Computed values

As measured, Al4SiC4 (P63mc) has a volume of 11.20 Å³/atom (298 K, diffraction). According to vdW-DF-cx, alpha-Al₄SiC₄ has a volume per atom of 11 Å3/atom.

At the vdW-DF-cx level, LaNbSi in P4/nmm shows a volume per atom of 22 Å3/atom.

At the DFT (r2SCAN) level, monazite-type lanthanum orthoarsenate in P2₁/c shows a volume per atom of 14 Å3/atom.

At the r2SCAN+U level, ZnAlCrO₄ in Imma shows a volume per atom of 10 Å3/atom.